Calculated properties

Within LDA, WHfSeTe3 [Pm, monoclinic] is found to have a density of states within about 0.2 eV of the Fermi level of 0.585 states/eV per atom.
Y3Mg2 [P4/mmm, tetragonal] (under 3 GPa pressure) was studied in PBEsol, where its reflectance at 589 nm equals 56.57 %, its refractive index at 589 nm equals 2.896, its extinction coefficient at 589 nm equals 3.390 and its extinction coefficient at 193 nm equals 1.799.
Ru3CoNb2 [Cmmm, orthorhombic] was studied in mBEEF, where its computed band gap equals 0.00 eV.
ordered Mo1.5W0.5TiC3 [P-3m1, trigonal] was studied in optB86b-vdW, where its computed band gap equals 0.00 eV.
Measurements on unstrained ZrSe3 (P21/m) find a volume of 23.74 Å³/atom (diffraction). ZrSe3 [P21/m, monoclinic] (+1.6% [001] uniaxial strain) was studied in rev-vdW-DF2, where its volume equals 24.1 Å³/atom.
NbInO4 [P2/c, monoclinic] ((001)-plane biaxial strain: +2%) was studied in GLLB-SC, where its computed band gap equals 5.66 eV.
Within SevenNet-l3i5 (machine-learned potential), V11Mo [Immm] (-0.75% uniaxial strain along [010]) is found to have a volume of 13.6 Å³/atom.
Within PBEsol+DMFT, CrLiS2 [P-3m1, trigonal] (remark: not the ground state) is found to have a largest lasting moment of a d shell in the paramagnet of 3.042 μB and a largest instantaneous moment of a d shell of 3.256 μB.
Cr2Pd3Pt3 [Fmmm] was studied in PBEsol (remark: not the ground state), where its net magnetic moment equals 0.00 μB/atom.
Zn2HfSiO6 [R3] was studied in PBEsol, where its lowest optical phonon at the zone centre (negative if imaginary) equals 61.13 cm⁻¹, its mean electronic relative permittivity equals 4.554, its long-wavelength refractive index (mean over directions) equals 2.134 and its birefringence (extraordinary less ordinary index) equals -0.034.
Within r2SCAN, Cu2HgSnSTe3 [Cm] (+3% uniaxial strain along [010]) is found to have a longest distance from Hg to its first shell of neighbours of 2.844 Å and a mean transverse strain of -0.918 %.
Within OFR2, VMo3Se4Te4 [Pm, monoclinic] is found to have a density of states within about 0.4 eV of the Fermi level of 0.383 states/eV per atom.
When C7H8Cl2O4 (C2) is measured, the volume is 11.42 Å³/atom (100 K, diffraction). Within r²SCAN+D3(BJ), C7H8Cl2O4 [C2, monoclinic] is found to have a volume of 11.2 Å³/atom.
SnCdPb6Se8 [P2/m, monoclinic] was studied in TPSSh, where its computed band gap equals 0.51 eV.
Within PBEsol, WCu2MgN4 [I-42m, tetragonal] (-1.5% [100] uniaxial strain) is found to have a volume of 11.8 Å³/atom.
Within HSE06, ordered Sr0.5Ca0.5PbTe2 [Cmmm, orthorhombic] is found to have a computed band gap of 1.51 eV.